Benchmark for Sr3SmRhO6 (R-3c)

Lattice constant c. In the lab it is 11.481 Å (powder X-ray diffraction). Calculations give 11.36 Å with DFT-PBEsol.

Lattice constant a. Measurements give 9.786 Å (powder X-ray diffraction). Calculations give 9.726 Å with DFT-PBEsol.